Calculated properties

HfSSe (Cm), two-dimensional (2D) nanosheet, 1L nanosheet | rVV10 | formation energy per atom: -1.39 eV atom⁻¹
Ca$_2$AlSi(010) surface (Amm2), t$_{film}$ = 11.1 Å | r²SCAN | average DOS within approximately ±0.2 eV of the Fermi level: 0.390 states/eV per atom
TaZn$_3$(0001) surface (P6$_3$/mmc), t$_{film}$ = 11.1 Å | PBEsol | specific surface energy: 2.02 J/m2
Hf3Zr2VN6 (P4mm) | r²SCAN (remark: not the ground state) | cell parameter a: 3.195 Å | c lattice constant: 13.53 Å
Ir2AuSi2 (I4/mmm), (101) surface, 6.9 Å film | HISS+SOC (remark: doubtful: it includes the strain energy of another functional's geometry) | specific surface energy: 2.25 J/m2
In5GaP6 (C2), (100) surface, 6.2 Å film | PBEsol | ionisation energy: 5.22 eV
Pb$_2$SeTe(110) surface (P4/nmm), t$_{film}$ = 9.4 Å | HSE12 | theoretical band-gap energy: 1.30 eV [experiment: bulk PbSe0.5Te0.5 (alloy, Fm-3m): band gap 0.3 eV (300 K, optical gap)]
Mg$_4$Zn$_3$(0001) surface (P6$_3$/m), t$_{film}$ = 9.2 Å | MVS | average DOS within approximately ±0.2 eV of the Fermi level: 0.302 states/eV per atom
GaBiTe2 (R-3m), (10-10) surface, 5.1 Å film | LDA | ionisation energy: 4.60 eV
CoRh$_2$Se$_2$S$_2$ (Imma) | PBEsol | average DOS within approximately ±0.4 eV of the Fermi level: 0.585 states/eV per atom | Hill shear modulus: 43.56 GPa | isotropic Young's modulus in the Voigt–Reuss–Hill (VRH) scheme: 118.7 GPa | highest phonon frequency at q = 0 for the cell used in the calculation: 381.8 cm⁻¹ | polycrystalline Poisson's ratio ν (Hill average): 0.362 | longitudinal sound velocity v$_l$ (polycrystalline): 5.384 km/s
Nb$_4$BC$_7$ (P$\bar{6}$m2) | LDA | theoretical band-gap energy: 0.00 eV
LaSm3N4 (Pm-3m) | PBEsol | average DOS within approximately ±0.4 eV of the Fermi level: 2.525 states/eV per atom | degree of spin polarisation around E$_F$: 96.54 % | Hill shear modulus: 76.72 GPa | isotropic Young's modulus in the Voigt–Reuss–Hill (VRH) scheme: 192.9 GPa | highest phonon frequency at q = 0 for the cell used in the calculation: 286.2 cm⁻¹ | max. atomic spin moment m$_s$: 5.085 μB